Calculated properties

Calculations on AgZr23N12 (Pmm2) (no spin) with DFT-r2SCAN yield a volume of 16.1 Å³ per atom. Calculations on Zr27SbTe26 (P-6m2, hexagonal) (without spin polarization) with DFT-r2SCAN yield a volume of 24.3 Å³ per atom. Calculations on Mg26CaSe27 (Fm-3m, cubic) with r2SCANh yield a volume of 20.6 Å³ per atom. Calculations on GaInSe3 (P61, hexagonal) with r2SCAN+rVV10 yield a volume of 26.6 Å³ per atom. With DFT-r2SCAN, we obtain for LuLiCl4 (P2/c, monoclinic) a volume of 24.1 Å³ per atom. With DFT-r2SCAN, we obtain for EuH (Fm-3m, cubic) a volume of 17.7 Å³ per atom. With DFT-r2SCAN, we obtain for Zr15InSi16 (Cm) a volume of 17.8 Å³ per atom. With DFT-r2SCAN, we obtain for Y6O (Pnma, orthorhombic) a volume of 27.9 Å³ per atom. Calculations on AgCu2SbS4 (I-42m) with DFT-r2SCAN yield a volume of 20.8 Å³ per atom. With DFT-r2SCAN, we obtain for V3C (P6322, hexagonal) a volume of 11.7 Å³ per atom. With DFT-r2SCAN, we obtain for Zr3CP (Cmcm, orthorhombic) a volume of 16.7 Å³ per atom. Calculations on HgAg4Ge2S7 (Cc, monoclinic) with DFT-HSE06 yield a volume of 23.1 Å³ per atom. When it is measured, the volume is 22.32 Å³/atom (diffraction). Calculations on ZnHf (Pm-3m, cubic) with DFT-r2SCAN yield a volume of 17.6 Å³ per atom. With DFT-r2SCAN, we obtain for GaCd3Sr2 (Cm, monoclinic) a volume of 27.6 Å³ per atom. Calculations on pseudobrookite Ti2CoO5 with r2SCAN+rVV10 yield a volume of 11.3 Å³ per atom. With rev-vdW-DF2, we obtain for HfTeSe (P3m1, trigonal) a volume of 27.5 Å³ per atom. With DFT-r2SCAN, we obtain for CuBa2O2Br (R-3m, rhombohedral) a volume of 26.1 Å³ per atom. In experiments on it, the volume is 25.94 Å³/atom (diffraction). With DFT-r2SCAN, we obtain for Ti16Si31As (C2) a volume of 14.0 Å³ per atom. With DFT-r2SCAN, we obtain for Ta4Sr3O12 (Im-3m, cubic) a volume of 13.4 Å³ per atom. Calculations on Zn16AgSi15O48 (P1, triclinic) with DFT-r2SCAN yield a volume of 11.1 Å³ per atom. With r2SCANh, we obtain for Cs2GeCl6 (Fm-3m, cubic) a volume of 30.6 Å³ per atom. As measured, it has a volume of 29.56 Å³/atom (diffraction). With DFT-r2SCAN, we obtain for M'-fergusonite TaErO4 a volume of 12.0 Å³ per atom. In the lab, TaErO4 (P2/c) shows a volume of 12.17 Å³/atom (diffraction). Calculations on Bi6Cu2Zr9 (P312, trigonal) (without spin polarization) with r2SCAN+rVV10 yield a volume of 22.6 Å³ per atom. With r2SCAN+rVV10, we obtain for BaCaI4 (P2/c) a volume of 43.4 Å³ per atom.